[rSCAN] MgMnSe₂ (No. 123), 1:1 superlattice (remark: not the ground state): atomic volume = 20.3 A^3/atom
[r²SCAN] CaPd2SiP (I4mm): atomic volume = 17.0 A^3/atom
[PBEsol] AlGa (No. 38), 1:1 superlattice: atomic volume = 17.4 A^3/atom
[PBEsol] Ba₂Cu₂BiAs (No. 164), 2:2 superlattice: atomic volume = 27.2 A^3/atom
[r²SCAN] Nb₂Ru₃Ge₂ (No. 160): atomic volume = 15.9 A^3/atom
[PET-OMat-S (machine-learned potential)] CuAgCd₁₀ (No. 123), 2:2 superlattice: atomic volume = 21.0 A^3/atom
[rev-vdW-DF2] TiSnS4 (C2/m): atomic volume = 21.0 A^3/atom
[MACE-MPA-0 (machine-learned potential)] Ti₂TaWMo₂Co₂ (No. 25), 1:1 superlattice: atomic volume = 15.0 A^3/atom
[PET-MAD-S 1.6 (machine-learned potential)] Mg2TaPt3 (P4/mmm): atomic volume = 15.8 A^3/atom
[PBEsol] Zn₃Ir₃Co₂ (No. 59), 2:2 superlattice (remark: doubtful): atomic volume = 12.9 A^3/atom
[MACE-MPA-0 (machine-learned potential)] Hf₂Ru₂SiGe (No. 187), 2:2 superlattice: atomic volume = 16.4 A^3/atom
[MS2] MnCo₃Al₂Ga₂ (No. 99), 2:2 superlattice (remark: doubtful): atomic volume = 11.9 A^3/atom
[r²SCAN] Al₂SSe₂ (No. 109): atomic volume = 27.3 A^3/atom
[r2SCAN+rVV10] SrCo2Ga2 (Fddd): atomic volume = 17.9 A^3/atom
[PBEsol] CoIr₂PdSi₂Ge₂ (No. 1), 2:2 superlattice: atomic volume = 14.2 A^3/atom
[r²SCAN] HfZrGe₄ (No. 38), 1:1 superlattice: atomic volume = 18.0 A^3/atom
[PBEsol] KNaNb₂O₆ (No. 99), 1:1 superlattice: atomic volume = 12.6 A^3/atom
[PBEsol] Ti2Nb2MoCo3 (P4/mmm), 4 + 4 superlattice: atomic volume = 14.0 A^3/atom
[HSE12s] Mg4Ru2CuAg (P4/mmm), 3 + 3 superlattice: atomic volume = 15.5 A^3/atom
[PBEsol] BaSrIn₂Sn₂H₂ (No. 7), 2:2 superlattice: atomic volume = 24.6 A^3/atom
[HSEsol] SrPtSnSiGe (No. 99), 1:1 superlattice: atomic volume = 20.9 A^3/atom
[PBEsol] Ni₆SnSb (No. 166), 2:2 superlattice: atomic volume = 12.4 A^3/atom
[r²SCAN] NbAs₂ (No. 12): atomic volume = 18.2 A^3/atom [observed: volume 18.01 Å³/atom (295 K, diffraction)]
[PBEsol] In₃Ga₃P₄As₂ (No. 21), 2:2 superlattice: atomic volume = 23.5 A^3/atom